Simulation summary

K₂Te (#225) was studied in PET-OMAD-S (machine-learned potential), where its mean atomic volume equals 44 Å³/atom. In experiments on it, the volume is 46.50 Å³/atom (diffraction).